Formula	Symmetry	Case	Method	Remark	Result	observed
LaSn₂BiO₆	R3̄	+1.5% uniaxial strain along [11-20]	r2SCAN meta-GGA	-	c-axis lattice parameter 13.99 Å; density 6.757 g/cm3; avg. NN distance rNN 2.171 Å; minimum distance from Sn to its nearest neighbors 2.219 Å; maximum distance from Sn to its first-shell neighbors 2.254 Å; mean lateral strain ε_lat -0.541 %	-
Sr₂NiTeO₆	I4/m	-	r2SCAN meta-GGA	not the ground state	average volume per atom 12.4 Å³/atom	Sr2NiTeO6 (C2/m): volume = 12.34 Å³/atom (diffraction)
MoAu5	P2/m	-0.8% biaxial strain in the (001) plane	SevenNet-l3i5 (machine-learned potential)	-	average volume per atom 18.0 Å³/atom	-
SnHgS₂	P3̄m1	-	PET-OMat-S (machine-learned potential)	doubtful: it relaxed to a cell whose proportions differ from the given one's by over 8%	bulk modulus K 14 GPa	-
titanium	R3̄m	+0.8% uniaxial strain along [1-100]	DFT (PBEsol)	-	average volume per atom 16.7 Å³/atom	unstrained Ti (P63/mmc): volume = 17.66 Å³/atom (diffraction)
C22H18Cl2N2Pd	P-1	at 2 GPa	r2SCAN+rVV10	-	computed Eg^dir 2.730 eV	-
Cs₂CaZn₂S₄	C2/m	+2% uniaxial strain along [010]	DFT (PBEsol)	doubtful	CBM effective mass 0.29 m_e	-
Pd₇Al	I4/mmm	-	GFN1-xTB (tight binding)	-	Voigt–Reuss–Hill shear modulus 23.66 GPa; polycrystalline Young's modulus (Hill) 67.10 GPa; stiffness matrix element C11 148.1 GPa; stiffness matrix element C12 134.2 GPa; stiffness matrix element C13 126.2 GPa; stiffness matrix element C33 154.4 GPa	-
Sc₄Pd₃	R3̄m	-	AM05	doubtful: it includes the strain energy of another functional's geometry	formation enthalpy -0.68 eV per atom	-
Cs2SiH6	Fm-3m	+1% uniaxial strain along [001]	DFT (PBEsol)	-	strain energy -0.013 meV/atom; tension-positive uniaxial stress 0.230 GPa	-
Zr₂V₂Ge₃	C2/m	-	DFT (PBEsol)	-	formation enthalpy -0.43 eV per atom	-
RbLaS₂	P6₃/mmc	-	DFT (PBEsol)	-	computed Eg^dir 2.727 eV	-